Calculated properties

formula  symmetry  case  method  remark  result  experiment
FeB-type LaSi  Pnma  (001) surface, 8.9 Å film  LDA  -  mean distance to the nearest neighbour 2.743 Å; distance between the film's outermost nuclei 7.209 Å; shortest distance between two atoms 2.433 Å  -
PtNiSi  P3m1  neutral Ni vacancy (13-fold site), 24-atom cell, from the pure elements  LDA  doubtful: it includes the strain energy of another functional's geometry  formation energy 1.10 eV  -
NbW  Pm3̄m  -  PW91  -  volume 16.9 Å³ per atom  -
niobium(IV) selenide (NbSe₂)  P6₃/mmc  2D form, 4L  PBE+D3(BJ)  -  work function 5.56 eV  NbSe2 (P63/mmc): work function 5.9 eV
SSb₂SeTe  -  neutral missing selenium atom (v_Se) in a sheet, supercell of 35 atoms  HSE06  -  calculated widest gap near the Fermi level 0.566 eV; calculated gap between filled and empty levels 0.426 eV  -
4H-SiC  P63mc  (10-10) surface, 8.0 Å film, hydrogen-capped  LDA  -  electron affinity 2.49 eV  -
indium monoantimonide-I(110) surface  -  11.7 Å thin film  PBE+D3  -  ionization potential 4.53 eV  ionisation energy 4.84 eV (single crystal, (110) face, 1x1 surface)
CuIn₂O₄  Fd3̄m  neutral native indium interstitial (Inᵢ), 28-atom supercell, referenced to the pure elements  MACE-MPA-0 (machine-learned potential)  -  formation energy -0.87 eV  -
GeMgO₄Zn  C2/m  nitrogen atom occupying an oxygen lattice site (N_O) (site 1 of 3), doped with 12.5% nitrogen  PBE  -  net spin moment of the cell 1 μB; largest spin moment on one atom 0.402 μB  -
MgP2SnS6  C2  sheet, 2 layers  rev-vdW-DF2  -  cleavage energy 0.26 J/m²  -
TaTiSi2  R-3m  (11-20) surface, 7.1 Å film  PBEsol  -  mean distance to the nearest neighbour 2.491 Å; distance between the film's outermost nuclei 5.908 Å; shortest distance between two atoms 2.437 Å  -
Ir₃V  I4/mmm  neutral vanadium-on-iridium antisite defect (site 1 of 2), supercell of 32 atoms  PBE  -  density of states within about 0.4 eV of the Fermi level 0.814 states/eV per atom  -
Co₂Fe₃Ni  Cmmm  -  EAM (force field)  doubtful: it relaxed to a cell whose proportions differ from the given one's by over 8%  lowest optical phonon at the zone centre (negative if imaginary) 62.60 cm⁻¹  -
perovskite potassium trifluoromagnesate  -  neutral missing potassium atom (v_K), supercell of 35 atoms  PBEsol  -  mean outward shift of the defect site's first shell of neighbours 0.070 Å; largest shift of a host atom 0.077 Å  -
BrCdCl₅Ti  -  2D form  PET-OMat-S (machine-learned potential)  doubtful: the cell and its end members may not have kept one structure  energy of mixing from CdTiCl6 and CdTiBr6 as such sheets -1.722 meV/atom  -
AgPdAl2  Fm-3m  -  PBE  -  density of states within about 0.4 eV of the Fermi level 0.212 states/eV per atom  -
Rh  -  (11-20) film, about 8 Å thick, with Pd for the outermost Rh  PBEsol  -  calculated band gap 0.00 eV  -
AlInN₃Sc(112̄0) surface  P3m1  7.8 Å thin film  PBEsol  -  electron affinity 3.76 eV  -
ordered Mg₀.₅Zn₀.₅O  Pm  -  r2SCAN  -  lattice constant a 5.580 Å; lattice constant b 3.227 Å; lattice constant c 7.882 Å; density 4.271 g/cm³; mean distance to the nearest neighbour 1.967 Å; β of the conventional cell 90.07 °  -
ordered Mg₀.₂Hg₀.₂Zn₀.₆S  Cm  neutral missing sulfur atom (v_S) (next to 4 Zn), supercell of 30 atoms  PBEsol  -  mean outward shift of the defect site's first shell of neighbours -0.203 Å; largest shift of a host atom 0.596 Å  -
SrGaAl  P-6m2  (11-20) surface, 10.9 Å film  PW91  -  density of states within about 0.2 eV of the Fermi level 0.870 states/eV per atom  -
cubic dimagnesium germanide(111) surface  -  14.7 Å thin film  HSE06@PBE  -  calculated band gap 0.85 eV  bulk Mg2Ge (Fm-3m): band gap 0.54 eV (polycrystal)
BeSiZr  P6₃/mmc  germanium atom occupying a silicon lattice site (Ge_Si), 1/8 substitution  LDA  -  calculated gap between filled and empty levels 0.000 eV  -
MoSi3C4  Cm  -  LDA  -  density of states within about 0.4 eV of the Fermi level 0.237 states/eV per atom  -